Calculated properties

* BaCd2P2 (P-3m1), +3% biaxial strain in the (11-20) plane, other dimensions held: PET-OMAD-S (machine-learned potential) (remark: without LO-TO splitting) highest phonon wavenumber at q = 0 (without LO–TO splitting) 239 cm⁻¹ [observed: unstrained BaCd2P2 (P-3m1): highest zone-centre phonon = 262 cm⁻¹ (powder, Raman)]
* LiNbRuSi (F-43m): GGA-PBEsol (remark: without LO-TO splitting) highest phonon wavenumber at q = 0 (without LO–TO splitting) 470 cm⁻¹
* ZnSiO3 (zinc metasilicate) (Pnma): GGA-PBEsol (remark: without LO-TO splitting) highest phonon wavenumber at q = 0 (without LO–TO splitting) 816 cm⁻¹
* Co3Cu2In (C2/m): SevenNet-0 (machine-learned potential) (remark: without LO-TO splitting) highest phonon wavenumber at q = 0 (without LO–TO splitting) 234 cm⁻¹
* CClN (Pmmn), at 4.5 GPa: LDA (remark: without LO-TO splitting) highest phonon wavenumber at q = 0 (without LO–TO splitting) 2258 cm⁻¹ [observed: CClN (Pmmn) at ambient pressure: highest zone-centre phonon = 2210 cm⁻¹ (polycrystal, 78 K, Raman)]
* Pd3Co2 (Cmmm): r²SCAN (remark: without LO-TO splitting) highest phonon wavenumber at q = 0 (without LO–TO splitting) 281 cm⁻¹
* BaMg4GeSi2 (P4/mmm): GGA-PBEsol (remark: without LO-TO splitting) highest phonon wavenumber at q = 0 (without LO–TO splitting) 395 cm⁻¹
* SiS2 (silicon(IV) sulfide) (P21/c), on the lattice of GeS2: r2SCAN+rVV10 (remark: without LO-TO splitting) highest phonon wavenumber at q = 0 (without LO–TO splitting) 615 cm⁻¹ [observed: unstrained SiS2 (bulk chain structure of edge-sharing tetrahedra, Ibam): highest zone-centre phonon = 630 cm⁻¹ (Raman)]
* La2Hf2O7 (LHO) (P21), on the lattice of La2Ti2O7: GGA-PBEsol (remark: without LO-TO splitting) highest phonon wavenumber at q = 0 (without LO–TO splitting) 858 cm⁻¹ [observed: unstrained La2Hf2O7 (pyrochlore, Fd-3m): highest zone-centre phonon = 755 cm⁻¹ (powder, highest Raman-active mode, F2g, Raman spectroscopy)]
* Na2TlInI4 (Imma): PET-MAD-S 1.6 (machine-learned potential) (remark: without LO-TO splitting) highest phonon wavenumber at q = 0 (without LO–TO splitting) 143 cm⁻¹
* ordered Cs0.5K2.5Sb (P3m1): LDA (remark: without LO-TO splitting) highest phonon wavenumber at q = 0 (without LO–TO splitting) 143 cm⁻¹
* V2Ru (I4/mmm): PET-OMat-S (machine-learned potential) (remark: without LO-TO splitting) highest phonon wavenumber at q = 0 (without LO–TO splitting) 356 cm⁻¹
* ZrCu4Ga (F-43m): HSE (remark: without LO-TO splitting) highest phonon wavenumber at q = 0 (without LO–TO splitting) 324 cm⁻¹
* ordered CoGe0.4Si0.6 (P2/m): MACE-MPA-0 (machine-learned potential) (remark: without LO-TO splitting) highest phonon wavenumber at q = 0 (without LO–TO splitting) 394 cm⁻¹
* Ta4InSnC2 (P-6m2): HSE (remark: without LO-TO splitting) highest phonon wavenumber at q = 0 (without LO–TO splitting) 682 cm⁻¹
* InN (indium mononitride): GGA-PBEsol (remark: without LO-TO splitting) highest phonon wavenumber at q = 0 (without LO–TO splitting) 561 cm⁻¹ [observed: InN (F-43m): highest zone-centre phonon = 457 cm⁻¹ (film, Raman scattering)]
* Nd2FeRhO6 (P4/mmm): PET-OMat-S (machine-learned potential) (remark: without LO-TO splitting) highest phonon wavenumber at q = 0 (without LO–TO splitting) 732 cm⁻¹
* NbMo4 (C2/m): MACE-MPA-0 (machine-learned potential) (remark: without LO-TO splitting) highest phonon wavenumber at q = 0 (without LO–TO splitting) 245 cm⁻¹
* half-Heusler TiNiPb: GGA-PBEsol (remark: without LO-TO splitting) highest phonon wavenumber at q = 0 (without LO–TO splitting) 237 cm⁻¹
* Fe2Co5Ni2Si (P4/mmm): PET-OMat-S (machine-learned potential) (remark: without LO-TO splitting) highest phonon wavenumber at q = 0 (without LO–TO splitting) 396 cm⁻¹
* TiFe2Al (P4/mmm): PET-OMat-S (machine-learned potential) (remark: without LO-TO splitting) highest phonon wavenumber at q = 0 (without LO–TO splitting) 345 cm⁻¹
* LiGa2PSe2 (I-4m2): PET-OMAD-S (machine-learned potential) (remark: without LO-TO splitting) highest phonon wavenumber at q = 0 (without LO–TO splitting) 389 cm⁻¹
* AlPS2 (P2/c): PET-OMAD-S (machine-learned potential) (remark: without LO-TO splitting) highest phonon wavenumber at q = 0 (without LO–TO splitting) 433 cm⁻¹
* C6H16Cu2N2O12 (P-1): rVV10 (remark: without LO-TO splitting) highest phonon wavenumber at q = 0 (without LO–TO splitting) 3411 cm⁻¹
* PbHg2ZnS4 (R3m): PET-OMAD-S (machine-learned potential) (remark: without LO-TO splitting) highest phonon wavenumber at q = 0 (without LO–TO splitting) 307 cm⁻¹
* Ge (C2/m): GFN1-xTB (tight binding) (remark: without LO-TO splitting) highest phonon wavenumber at q = 0 (without LO–TO splitting) 246 cm⁻¹ [observed: Ge (diamond, Fd-3m): highest zone-centre phonon = 300.7 cm⁻¹ (single crystal, 298 K, Raman scattering)]
* SnIn4Se7 (P-3m1): r2SCAN+rVV10 (remark: without LO-TO splitting) highest phonon wavenumber at q = 0 (without LO–TO splitting) 203 cm⁻¹
* COSe (R3m), +4.5% biaxial strain in the (10-10) plane: LDA (remark: without LO-TO splitting) highest phonon wavenumber at q = 0 (without LO–TO splitting) 1987 cm⁻¹
* ordered Mg0.25Zn0.75Se (P-4m2): BLYP (remark: without LO-TO splitting) highest phonon wavenumber at q = 0 (without LO–TO splitting) 327 cm⁻¹
* CsPo (Fm-3m): GGA-PBEsol (remark: without LO-TO splitting) highest phonon wavenumber at q = 0 (without LO–TO splitting) 68 cm⁻¹
* ordered ScSe0.2Te0.8 (R-3m): MACE-MPA-0 (machine-learned potential) (remark: without LO-TO splitting) highest phonon wavenumber at q = 0 (without LO–TO splitting) 196 cm⁻¹
* Y2CrRu2 (Immm): GGA-PBEsol (remark: without LO-TO splitting) highest phonon wavenumber at q = 0 (without LO–TO splitting) 209 cm⁻¹